DFT results

The (100) facet of KLiS (space group P4/nmm) (8.5-Å-thick slab) was studied in r²SCAN, where its electron affinity equals 1.16 eV. A neutral V vacancy in ZrVO4 (space group P2/c) (24-atom cell) was studied in r²SCAN, where its calculated widest gap near the Fermi level equals 1.208 eV and its calculated gap between filled and empty levels equals 0.000 eV. As measured, TaTe2 (C2/m) has a = 14.76, b = 3.63, c = 9.32 Å (X-ray diffraction at room temperature, on the paper's own axes). 1T'-tantalum ditelluride (space group C2/m) was studied in r2SCAN+D3(BJ), where its lattice constant a equals 14.82 Å, its lattice constant b equals 3.660 Å, its lattice constant c equals 9.452 Å and its β of the conventional cell equals 111.4 °. An In substitutional on Al (next to 4 Co and 4 Fe) in Fe3CoAl4 (space group P4/mmm) (site fraction 1/16) was studied in GGA-PBEsol, where its substitution energy equals 1.91 eV. The (001) facet of RhPt2Pd8 (space group C2/m) (11.8-Å-thick slab) was studied in r²SCAN, where its density of states within about 0.2 eV of the Fermi level equals 1.898 states/eV per atom. ordered Cs0.5K0.5AcCl4 (space group Imma) was studied in PET-MAD-S 1.6 (machine-learned potential), where its shear modulus (Hill average) equals 9.05 GPa, its Young's modulus (Hill average) equals 24.32 GPa, its highest zone-centre vibration of the computed cell equals 227.3 cm⁻¹, its energy of mixing from KAcCl4 and CsAcCl4 in the Fd-3m structure equals -0.299 meV/atom, its Poisson's ratio (Hill average) equals 0.344 and its longitudinal speed of sound in a polycrystal equals 3.144 km/s. V2Sn3Se10 (space group C2/m) was studied in r2SCAN+D3(BJ), where its formation energy equals -0.53 eV/atom. The (11-20) surface of Sn3Ge4C (space group P3m1) (4.0 Å film) was studied in HSE (remark: doubtful: it includes the strain energy of another functional's geometry), where its surface energy equals 0.60 J/m2. SrPdRhGe2 (space group P4/nmm) was studied in r²SCAN, where its lattice constant a equals 4.254 Å and its lattice constant c equals 10.62 Å. The (110) surface of Ti3Co2Cu (space group P4/mmm) (6.3 Å film) was studied in GGA-PBEsol, where its work function equals 4.04 eV. The (100) facet of lithium ozonide (space group Imm2) (4.1-Å-thick slab) was studied in GGA-PBEsol, where its density of states within about 0.2 eV of the Fermi level equals 0.658 states/eV per atom. Y2LuScS6 (space group C2/m) was studied in AM05 (remark: doubtful: it includes the strain energy of another functional's geometry), where its formation energy equals -2.09 eV/atom. NiCu5 (space group P-3m1) was studied in HSE, where its density of states within about 0.2 eV of the Fermi level equals 0.217 states/eV per atom, its spin polarisation near the Fermi level equals -1.60 % and its largest spin moment on one atom equals 1.063 μB. Zr substituting for Ca in CaAgZn4 (space group F-43m) (1 in 4) was studied in r²SCAN (remark: doubtful), where its substitution energy equals 0.27 eV. Within GGA-PBEsol, the (110) facet of Ti3Nb2Ru5 (space group P4/mmm) (4.3-Å-thick slab) is found to have a surface energy of 2.44 J/m2. The (100) surface of LaNiCuAl2 (space group P4/nmm) (4.2 Å film) was studied in r²SCAN, where its mean distance to the nearest neighbour equals 2.464 Å, its distance between the film's outermost nuclei equals 3.085 Å and its shortest distance between two atoms equals 2.348 Å. Within GGA-PBEsol, MgGeSbAs (space group I2_12_12_1) is found to have a shear modulus (Hill average) of 20.54 GPa, a Young's modulus (Hill average) of 54.06 GPa, a Poisson's ratio (Hill average) of 0.316, a longitudinal speed of sound in a polycrystal of 4.157 km/s, a transverse speed of sound in a polycrystal of 2.157 km/s and an elastic Debye temperature of 237.8 K. AgGaSeSO8 (space group Cm) was studied in SevenNet-l3i5 (machine-learned potential), where its highest zone-centre vibration of the computed cell equals 1135 cm⁻¹. Neutral interstitial F in CaZn3F8 (space group Cm) (36-atom supercell) was studied in LDA (remark: doubtful), where its net spin moment of the cell equals 0.000 μB and its largest spin moment on one atom equals 0.000 μB. Neutral Hf on the W site (site 2 of 2) in ordered Hf0.5Ti0.5WO4 (space group Cmm2) (24-atom supercell) was studied in r²SCAN, where its density of states within about 0.4 eV of the Fermi level equals 0.324 states/eV per atom. MgIn12Sn3 (space group P4/mmm) was studied in r2SCAN+rVV10, where its density of states within about 0.4 eV of the Fermi level equals 0.422 states/eV per atom. Within LDA+U, Ca2ZnO3 (space group Immm) is found to have a lowest optical phonon at the zone centre (negative if imaginary) of -112.6 cm⁻¹. A neutral vacancy on the Pd sublattice (site 1 of 3) in Ba2Pd4AuSb3 (space group P-4m2) (30-atom supercell) was studied in GGA-PBEsol, where its mean outward shift of the defect site's first shell of neighbours equals -0.003 Å and its largest shift of a host atom equals 0.156 Å. Ag2PdCoF6 (space group P-1) was studied in PBEsol+U (remark: doubtful), where its hole mass (harmonic mean over directions) equals 3.993 m_e. A neutral vacancy on the Mg sublattice in ordered MgS0.5Te0.5 (space group I-42d) (32-atom host supercell, chemical potentials taken from the elemental phases) was studied in r2SCAN+SOC (remark: doubtful: it includes the strain energy of another functional's geometry), where its formation energy equals 4.33 eV. A neutral H interstitial in K2GeCl6 (space group I4/m) (36-atom cell) was studied in LDA (remark: doubtful: the moment doesn't fit the electron count, so bands are partly filled on this k-mesh), where its net spin moment of the cell equals 0.750 μB and its largest spin moment on one atom equals 0.192 μB. An Ir substitutional on Si in orthorhombic silicon disulfide (site fraction 1/16) was studied in HSE, where its calculated gap between filled and empty levels equals 1.464 eV, its net spin moment of the cell equals 1 μB and its largest spin moment on one atom equals 0.505 μB. Within r²SCAN, a Ge substitutional on C (next to 3 V and 3 Zr) in Zr3V2C5 (space group C2/m) (site fraction 1/15) is found to have a density of states within about 0.4 eV of the Fermi level of 0.305 states/eV per atom. BaCoSi2 (space group Pmmn) was studied in r2SCAN+rVV10, where its formation energy equals -0.49 eV/atom. Within r2SCAN+D3(BJ)-ATM, a S substitutional on O in Ru4Cu3O12 (space group Im-3) (site fraction 1/24) is found to have a density of states within about 0.4 eV of the Fermi level of 0.657 states/eV per atom. Within GGA-PBEsol, La2Pd3AgP4 (space group P-4m2) is found to have a formation energy of -0.97 eV/atom. Within revTPSS, the (100) surface of LiMgBN2 (space group I-4m2) (11.3 Å film) is found to have a calculated band gap of 2.73 eV.